Calculated properties

stephanite (Ag5S4Sb), on the r2SCAN structure | HSE06 | calculated band gap: 1.6 eV [observed: band gap = 1.62 eV (stephanite, powder, diffuse reflectance spectroscopy)]
Ag2Cs2S4Ti [P42/mcm] | r2SCAN | cell volume per atom: 28 Å3/atom [observed: volume = 27.35 Å³/atom (153 K, diffraction)]
CuP2 [P21/c] | revTPSS | cell volume per atom: 16 Å3/atom [observed: volume = 16.14 Å³/atom (diffraction)]
pyrite-type OsSe2 | PBEsol | lattice parameter a: 5.938 Å [observed: a = 5.94 Å (C2 (pyrite type), diffraction)]
orthorhombic Br3CsPb | r2SCAN+D3 | K0: 19 GPa [observed: bulk modulus = 15.5 GPa]
Cs2HgSn3S8 [P212121] | r2SCAN0 | cell volume per atom: 32 Å3/atom [observed: volume = 30.25 Å³/atom (293 K, diffraction)]
Sc3CrO6 [R-3] | BEEF-vdW (remark: without LO-TO splitting) | maximum zone-center phonon frequency (no LO-TO splitting): 655 cm-1
NaCl-type BrLi | MS2 | shear modulus (isotropic average): 19.6 GPa | isotropic Young's modulus: 48.7 GPa | ν_iso: 0.244 | elastic tensor component C11: 53.3 GPa | elastic tensor component C12: 20.9 GPa | elastic tensor component C13: 20.9 GPa [observed: shear modulus = 15.06 GPa (rock salt, 295 K, Hill average of single-crystal elastic constants, ultrasonic pulse), Young's modulus = 37.67 GPa (NaCl structure, polycrystal, 298 K, Voigt-Reuss-Hill average of single-crystal constants, from single-crystal elastic constants), Poisson's ratio = 0.256 (298 K, isotropic value quoted from compiled elastic data), C11 = 39.4 GPa (single crystal, 298 K), C12 = 18.8 GPa (rock salt, single crystal)]
InRbS2 [C2/c] | PBE+D3 | heat of formation: -1.0 eV/atom
Al14Ca12O33 [I-4], on the r2SCAN structure | LC-ωPBE | calculated band gap: 8.4 eV [observed: Al14Ca12O33 (C12A7, I-43d): band gap = 7.0 eV]
Tl2O [R-3m] | HSE06 | lattice parameter a: 3.555 Å | unit-cell edge length c: 39.621 Å [observed: a = 3.516, c = 37.84 Å (anti-CdI2 polytype, rhombohedral)]
Li2MoO6Te [P21/c] | RPBE | calculated minimum direct energy gap: 3.11 eV
orthorhombic B2Os [Pmmn] | vdW-DF-cx | heat of formation: -0.2 eV/atom
rock salt SSr | SCAN | heat of formation: -2.5 eV/atom [observed: formation enthalpy = -108.1 kcal/mol, or -2.344 eV/atom (NaCl type)]
AsK3S11Ta2 [Cc] | rev-vdW-DF2 | lattice parameter a: 14.322 Å | lattice parameter b: 12.410 Å | unit-cell edge length c: 9.463 Å | crystallographic angle β: 100.14 deg
BiO9SmW2 [Pnma] | HSE06 | cell volume per atom: 14 Å3/atom [observed: volume = 14.09 Å³/atom (293 K, diffraction)]
alpha-ZrSi [Pnma] | MS2 | lattice parameter a: 7.001 Å | lattice parameter b: 3.778 Å | unit-cell edge length c: 5.298 Å [observed: a = 6.993, b = 3.784, c = 5.3 Å (powder, Debye-Scherrer XRD, on the paper's own axes)]
chalcopyrite As2CdGe | revPBE+D3 | shear modulus (isotropic average): 26.9 GPa | isotropic Young's modulus: 70.4 GPa | ν_iso: 0.308 | elastic tensor component C11: 87.7 GPa | elastic tensor component C12: 48.7 GPa | elastic tensor component C13: 50.5 GPa [observed: shear modulus = 28 GPa, Young's modulus = 76.2 GPa, Poisson's ratio = 0.315, C11 = 98 GPa (single crystal), C12 = 59.6 GPa (chalcopyrite, single crystal, 290 K, ultrasonic wave velocity), C13 = 59.6 GPa (single crystal)]
braunite Mn7O12Si | r2SCAN+rVV10 | K0: 194 GPa
zinc blende InP | LDA | highest vibrational frequency at Γ including longitudinal-transverse optical splitting: 337 cm-1 | zone-centre longitudinal optic mode frequency: 337 cm-1 [observed: zone-centre LO phonon = 345 cm⁻¹ (bulk reference value)]
sylvanite (AgAuTe4) | PBE | cell volume per atom: 29 Å3/atom [observed: volume = 27.81 Å³/atom (diffraction)]
GdO3Sc [Pnma] | r2SCAN+rVV10, with HSE06's ε∞ | static relative permittivity: 25 [observed: static permittivity = 23.8 (capacitance at room temperature)]
CsHoTe3Zn [Cmcm] | HSE06+D3 (remark: 4f levels left out) | calculated minimum direct energy gap: 2.02 eV [observed: band gap = 2.12 eV (orthorhombic, approximate)]
ottemannite S3Sn2 | PBE+D3 | calculated minimum direct energy gap: 0.52 eV